Simulation summary

| Compound | Space group | Case | Method | Remark | Result | experiment |
|---|---|---|---|---|---|---|
| monoclinic BO₅ScTi | Cc | temperature: 300, grain: 20 | Boltzmann equation in PET-MAD, on a structure that the potential relaxed and DFT didn't | - | average phonon thermal conductivity at room temperature from Boltzmann transport with an ML potential 5.12 W/(m·K); κ_L along the highest-κ_L direction (BTE, MLIP, 300 K) 6.37 W/(m·K); phonon thermal conductivity κ_ph in the direction where it is lowest, from the Boltzmann equation with an ML potential at room temperature 4.35 W/(m·K); κ_L,max/κ_L,min at room temperature (MLIP, BTE) 1.46; MLIP-BTE average κ_lat at room temperature with no isotope scattering 5.15 W/(m·K); mean ratio of phonon linewidth to phonon frequency at room temperature from the Boltzmann equation with MLIP force constants 2.10 % | - |
| LiFeO2 | R-3m | temperature: 300, grain: 20 | Boltzmann equation in PET-OMat, on a structure that the potential relaxed and DFT didn't | - | average phonon thermal conductivity at room temperature from Boltzmann transport with an ML potential 6.63 W/(m·K); κ_L along the highest-κ_L direction (BTE, MLIP, 300 K) 8.15 W/(m·K); phonon thermal conductivity κ_ph in the direction where it is lowest, from the Boltzmann equation with an ML potential at room temperature 3.58 W/(m·K); κ_L,max/κ_L,min at room temperature (MLIP, BTE) 2.27; MLIP-BTE average κ_lat at room temperature with no isotope scattering 6.66 W/(m·K); mean ratio of phonon linewidth to phonon frequency at room temperature from the Boltzmann equation with MLIP force constants 5.12 % | - |
| rhombohedral ordered Cd₀.₅Zn₀.₅S | R3m | temperature: 300 | Boltzmann equation in PET-MAD, on a structure that the potential relaxed and DFT didn't | - | average phonon thermal conductivity at room temperature from Boltzmann transport with an ML potential 5.99 W/(m·K); κ_L along the highest-κ_L direction (BTE, MLIP, 300 K) 6.85 W/(m·K); phonon thermal conductivity κ_ph in the direction where it is lowest, from the Boltzmann equation with an ML potential at room temperature 4.28 W/(m·K); κ_L,max/κ_L,min at room temperature (MLIP, BTE) 1.60; MLIP-BTE average κ_lat at room temperature with no isotope scattering 6.20 W/(m·K); mean ratio of phonon linewidth to phonon frequency at room temperature from the Boltzmann equation with MLIP force constants 2.09 % | - |
| tetragonal BCuPt₂S₄ | P4₂/mcm | temperature: 300 | Boltzmann equation in PET-MAD, on a structure that the potential relaxed and DFT didn't | - | average phonon thermal conductivity at room temperature from Boltzmann transport with an ML potential 17.40 W/(m·K); κ_L along the highest-κ_L direction (BTE, MLIP, 300 K) 19.89 W/(m·K); phonon thermal conductivity κ_ph in the direction where it is lowest, from the Boltzmann equation with an ML potential at room temperature 12.41 W/(m·K); κ_L,max/κ_L,min at room temperature (MLIP, BTE) 1.60; MLIP-BTE average κ_lat at room temperature with no isotope scattering 17.71 W/(m·K); mean ratio of phonon linewidth to phonon frequency at room temperature from the Boltzmann equation with MLIP force constants 1.21 % | - |
| cubic B₆O₁₃Zn₄ | I4̄3m | temperature: 300 | Boltzmann equation in PET-MAD, on a structure that the potential relaxed and DFT didn't | - | average phonon thermal conductivity at room temperature from Boltzmann transport with an ML potential 28.81 W/(m·K); κ_L along the highest-κ_L direction (BTE, MLIP, 300 K) 28.81 W/(m·K); phonon thermal conductivity κ_ph in the direction where it is lowest, from the Boltzmann equation with an ML potential at room temperature 28.81 W/(m·K); κ_L,max/κ_L,min at room temperature (MLIP, BTE) 1.00; MLIP-BTE average κ_lat at room temperature with no isotope scattering 29.90 W/(m·K); mean ratio of phonon linewidth to phonon frequency at room temperature from the Boltzmann equation with MLIP force constants 0.84 % | thermal conductivity 30 W/(m K) (298 K) |
| Gd2O2Te | I4/mmm | temperature: 300 | Boltzmann equation in PET-OMat, on a structure that the potential relaxed and DFT didn't | - | average phonon thermal conductivity at room temperature from Boltzmann transport with an ML potential 9.07 W/(m·K); κ_L along the highest-κ_L direction (BTE, MLIP, 300 K) 11.67 W/(m·K); phonon thermal conductivity κ_ph in the direction where it is lowest, from the Boltzmann equation with an ML potential at room temperature 3.86 W/(m·K); κ_L,max/κ_L,min at room temperature (MLIP, BTE) 3.02; MLIP-BTE average κ_lat at room temperature with no isotope scattering 9.28 W/(m·K); mean ratio of phonon linewidth to phonon frequency at room temperature from the Boltzmann equation with MLIP force constants 1.26 % | - |
| HfTe5 | Cmcm | temperature: 300 | Boltzmann equation in PET-MAD, on a structure that the potential relaxed and DFT didn't | without scattering by electrons | average phonon thermal conductivity at room temperature from Boltzmann transport with an ML potential 1.58 W/(m·K); κ_L along the highest-κ_L direction (BTE, MLIP, 300 K) 3.04 W/(m·K); phonon thermal conductivity κ_ph in the direction where it is lowest, from the Boltzmann equation with an ML potential at room temperature 0.26 W/(m·K); κ_L,max/κ_L,min at room temperature (MLIP, BTE) 11.56; MLIP-BTE average κ_lat at room temperature with no isotope scattering 1.60 W/(m·K); lattice thermal conductivity κ_a at room temperature (Boltzmann transport, ML potential) 3.04 W/(m·K) | thermal conductivity 0.41 W/(m K) (single crystal, along b, 295 K, time-domain thermoreflectance) |
| tetragonal H₂Mg | P4₂/mnm | temperature: 300 | Boltzmann equation in PET-MAD, on a structure that the potential relaxed and DFT didn't | - | average phonon thermal conductivity at room temperature from Boltzmann transport with an ML potential 36.54 W/(m·K); κ_L along the highest-κ_L direction (BTE, MLIP, 300 K) 45.03 W/(m·K); phonon thermal conductivity κ_ph in the direction where it is lowest, from the Boltzmann equation with an ML potential at room temperature 32.29 W/(m·K); κ_L,max/κ_L,min at room temperature (MLIP, BTE) 1.39; MLIP-BTE average κ_lat at room temperature with no isotope scattering 42.18 W/(m·K); mean ratio of phonon linewidth to phonon frequency at room temperature from the Boltzmann equation with MLIP force constants 1.01 % | - |
| orthorhombic CsHfN₃ORbTa | Pbca | temperature: 300 | Boltzmann equation in PET-MAD, on a structure that the potential relaxed and DFT didn't | - | average phonon thermal conductivity at room temperature from Boltzmann transport with an ML potential 1.13 W/(m·K); κ_L along the highest-κ_L direction (BTE, MLIP, 300 K) 1.13 W/(m·K); phonon thermal conductivity κ_ph in the direction where it is lowest, from the Boltzmann equation with an ML potential at room temperature 1.11 W/(m·K); κ_L,max/κ_L,min at room temperature (MLIP, BTE) 1.02; MLIP-BTE average κ_lat at room temperature with no isotope scattering 1.13 W/(m·K); mean ratio of phonon linewidth to phonon frequency at room temperature from the Boltzmann equation with MLIP force constants 5.14 % | - |
| CuScS2 | P3m1 | temperature: 300 | Boltzmann equation in PET-MAD, on a structure that the potential relaxed and DFT didn't | - | average phonon thermal conductivity at room temperature from Boltzmann transport with an ML potential 4.41 W/(m·K); κ_L along the highest-κ_L direction (BTE, MLIP, 300 K) 4.77 W/(m·K); phonon thermal conductivity κ_ph in the direction where it is lowest, from the Boltzmann equation with an ML potential at room temperature 3.69 W/(m·K); κ_L,max/κ_L,min at room temperature (MLIP, BTE) 1.29; MLIP-BTE average κ_lat at room temperature with no isotope scattering 4.43 W/(m·K); mean ratio of phonon linewidth to phonon frequency at room temperature from the Boltzmann equation with MLIP force constants 2.96 % | - |
| cubic MnO | F4̄3m | temperature: 300, grain: 50 | Boltzmann equation in PET-OMat, on a structure that the potential relaxed and DFT didn't | - | average phonon thermal conductivity at room temperature from Boltzmann transport with an ML potential 39.23 W/(m·K); κ_L along the highest-κ_L direction (BTE, MLIP, 300 K) 39.23 W/(m·K); phonon thermal conductivity κ_ph in the direction where it is lowest, from the Boltzmann equation with an ML potential at room temperature 39.23 W/(m·K); κ_L,max/κ_L,min at room temperature (MLIP, BTE) 1.00; MLIP-BTE average κ_lat at room temperature with no isotope scattering 39.25 W/(m·K); mean ratio of phonon linewidth to phonon frequency at room temperature from the Boltzmann equation with MLIP force constants 1.28 % | MnO (Fm-3m): thermal conductivity 0.1 W/(cm K) (single crystal, 310 K, Verneuil-grown, unannealed) |
| rhombohedral Gd₂KRbS₄ | R3̄m | temperature: 300 | Boltzmann equation in PET-OMat, on a structure that the potential relaxed and DFT didn't | - | average phonon thermal conductivity at room temperature from Boltzmann transport with an ML potential 2.80 W/(m·K); κ_L along the highest-κ_L direction (BTE, MLIP, 300 K) 3.53 W/(m·K); phonon thermal conductivity κ_ph in the direction where it is lowest, from the Boltzmann equation with an ML potential at room temperature 1.36 W/(m·K); κ_L,max/κ_L,min at room temperature (MLIP, BTE) 2.59; MLIP-BTE average κ_lat at room temperature with no isotope scattering 2.83 W/(m·K); mean ratio of phonon linewidth to phonon frequency at room temperature from the Boltzmann equation with MLIP force constants 2.17 % | - |
| ZrSnO4 | Cmmm | temperature: 300 | Boltzmann equation in PET-MAD, on a structure that the potential relaxed and DFT didn't | - | average phonon thermal conductivity at room temperature from Boltzmann transport with an ML potential 29.43 W/(m·K); κ_L along the highest-κ_L direction (BTE, MLIP, 300 K) 39.86 W/(m·K); phonon thermal conductivity κ_ph in the direction where it is lowest, from the Boltzmann equation with an ML potential at room temperature 23.14 W/(m·K); κ_L,max/κ_L,min at room temperature (MLIP, BTE) 1.72; MLIP-BTE average κ_lat at room temperature with no isotope scattering 30.32 W/(m·K); mean ratio of phonon linewidth to phonon frequency at room temperature from the Boltzmann equation with MLIP force constants 1.20 % | - |
| orthorhombic Be₇N₆Si | C222 | temperature: 300 | Boltzmann equation in PET-MAD, on a structure that the potential relaxed and DFT didn't | - | average phonon thermal conductivity at room temperature from Boltzmann transport with an ML potential 54.57 W/(m·K); κ_L along the highest-κ_L direction (BTE, MLIP, 300 K) 62.54 W/(m·K); phonon thermal conductivity κ_ph in the direction where it is lowest, from the Boltzmann equation with an ML potential at room temperature 46.89 W/(m·K); κ_L,max/κ_L,min at room temperature (MLIP, BTE) 1.33; MLIP-BTE average κ_lat at room temperature with no isotope scattering 55.01 W/(m·K); mean ratio of phonon linewidth to phonon frequency at room temperature from the Boltzmann equation with MLIP force constants 0.47 % | - |
| triclinic CuK₃O₃ | P1̄ | temperature: 300 | Boltzmann equation in PET-MAD, on a structure that the potential relaxed and DFT didn't | - | average phonon thermal conductivity at room temperature from Boltzmann transport with an ML potential 1.46 W/(m·K); κ_L along the highest-κ_L direction (BTE, MLIP, 300 K) 1.99 W/(m·K); phonon thermal conductivity κ_ph in the direction where it is lowest, from the Boltzmann equation with an ML potential at room temperature 1.09 W/(m·K); κ_L,max/κ_L,min at room temperature (MLIP, BTE) 1.82; MLIP-BTE average κ_lat at room temperature with no isotope scattering 1.46 W/(m·K); mean ratio of phonon linewidth to phonon frequency at room temperature from the Boltzmann equation with MLIP force constants 4.90 % | - |
| tetragonal P₂Zn₃ | P4₂/nmc | temperature: 300 | Boltzmann equation in PET-MAD, on a structure that the potential relaxed and DFT didn't | - | average phonon thermal conductivity at room temperature from Boltzmann transport with an ML potential 0.78 W/(m·K); κ_L along the highest-κ_L direction (BTE, MLIP, 300 K) 0.85 W/(m·K); phonon thermal conductivity κ_ph in the direction where it is lowest, from the Boltzmann equation with an ML potential at room temperature 0.64 W/(m·K); κ_L,max/κ_L,min at room temperature (MLIP, BTE) 1.33; MLIP-BTE average κ_lat at room temperature with no isotope scattering 0.78 W/(m·K); mean ratio of phonon linewidth to phonon frequency at room temperature from the Boltzmann equation with MLIP force constants 6.85 % | - |